| Compound | Space group | System | Functional | Remark | Result | measured |
|---|---|---|---|---|---|---|
| orthorhombic IrCo7 | Fmmm, #69 | - | PBEsol | - | E_f 0.04 eV atom⁻¹ | - |
| monoclinic BiFeTa2O8 | Cm, #8 | - | PBEsol | - | magnetization M 0.42 μB/atom | - |
| Ca2RuO4 | Cmce | +0.75% uniaxial strain along [010] | SevenNet-0 (machine-learned potential) | - | E_strain 0.169 meV/atom; uniaxial tensile stress (negative in compression) 0.565 GPa | - |
| monoclinic TaHfPt2Te8 | P2/m, #10 | - | PET-MAD-S 1.6 (machine-learned potential) | doubtful: it relaxed to a cell whose proportions differ from the given one's by over 8% | compression modulus 30 GPa | - |
| MnFeOS | Pm | - | PBE | - | maximum local spin moment 4.147 μ_B | - |
| monoclinic FeNi5O6 | C2/m, #12 | - | PBEsol | not the ground state | magnetization M 1.08 μB/atom | - |
| monoclinic BaSrTi2O6 | Cm, #8 | (001) biaxial strain, ε = +1.5% | r²SCAN | - | lowest optical phonon frequency at Γ (imaginary shown as negative) 96.68 cm⁻¹; average high-frequency dielectric constant 5.236; n_avg (long-wavelength limit, mean over directions) 2.288 | Ba0.5Sr0.5TiO3 (alloy, Pm-3m): electronic permittivity = 5.37 (298 K, square of refractive index, film deposited at 0% OMR, refractive index squared), refractive index = 2.45 (film, at 470 nm, 298 K) |
| LiO4Br | - | sheet, on the lattice of LiO4I | PBE+D3(BJ) | - | ionization potential 8.20 eV | - |
| trigonal ordered Ge0.25Si0.75O2 | P3m1, #156 | - | LDA | - | theoretical Eg^dir 4.756 eV | - |
| 4H-SiC | - | starting from P63mc structure 1 | PBEsol | - | E_f -0.27 eV atom⁻¹ | formation enthalpy = -66.6 kJ/mol, or -0.345 eV/atom (4H) |
| MgLi2Sn | Fm-3m | - | PBE | - | lowest optical phonon frequency at Γ (imaginary shown as negative) 136.1 cm⁻¹ | - |
| rhombohedral Mo6NiSe8 | R-3, #148 | - | LDA | - | magnetization M 0.00 μB/atom | - |
| K2MnF6 | Fm-3m | on the lattice of Rb2MnF6 | rVV10+U | - | theoretical Eg 3.61 eV | - |
| monoclinic MgAlSe2I | P2/m, #10 | - | PBE+D3(BJ) | - | reciprocal of the direction-averaged inverse hole effective mass 0.733 m_e | - |
| BiBr3 | P21/c | - | HSE06@PBE | - | theoretical Eg 3.43 eV | - |
| zircon (ZrSiO4) | - | - | PBEsol | - | unit cell dimension a 6.618 angstrom; unit-cell parameter c 5.986 angstrom; calculated density 4.644 g/cc; average nearest-neighbor distance ⟨dNN⟩ 1.715 angstrom; shortest O–neighbor distance in the first coordination shell 1.633 angstrom; maximum distance from O to its first-shell neighbors 1.633 angstrom | a = 6.604, c = 5.979 Å (zircon, powder, synthetic, undoped, X-ray diffraction), density = 4500 kg/m³ (zircon) |
| tetragonal YAlGa2N4 | I-4, #82 | uniaxial strain ∥ [001]: +0.8% | PBEsol | - | electron band mass 0.26 m_e | - |
| GeSe | - | 2D sheet, ε_biax = +3% in plane | WC | - | electron band mass 0.27 m_e | - |
| tetragonal K2CdHgCl6 | P4/mmm, #123 | at p = 4.5 GPa | LDA | - | theoretical Eg 0.00 eV | - |
| orthorhombic ordered Sn0.5Si0.5O2 | C222_1, #20 | (001) biaxial strain, ε = -2% | PBEsol | - | E_strain 1.223 meV/atom; average in-plane stress (tensile positive) -0.386 GPa | - |
| wurtzite InP | P6_3mc, #186 | - | PBE | - | electron band mass 0.04 m_e | InP (P63mc): electron mass = 0.093 m_e (nanostructure, in the basal plane, magneto-photoluminescence up to 29 T) |
| rhombohedral beta-CuCNS | - | - | PBEsol | - | εs 5.7 | - |
| MgO | F-43m | on the lattice of ZnO | PBEsol | - | εs 5.8 | unstrained MgO (Fm-3m): static permittivity = 9.7 (298 K) |
| A-type Lu2O3 | P-3m1 | +1.6% uniaxial strain along [0001] | PBE | - | unit cell dimension a 3.551 angstrom; unit-cell parameter c 5.855 angstrom; calculated density 10.34 g/cc; average nearest-neighbor distance ⟨dNN⟩ 2.215 angstrom; shortest Lu–neighbor distance in the first coordination shell 2.139 angstrom; maximum distance from Lu to its first-shell neighbors 2.522 angstrom | unstrained Lu2O3 (Ia-3): density = 9.41 g/cm³ |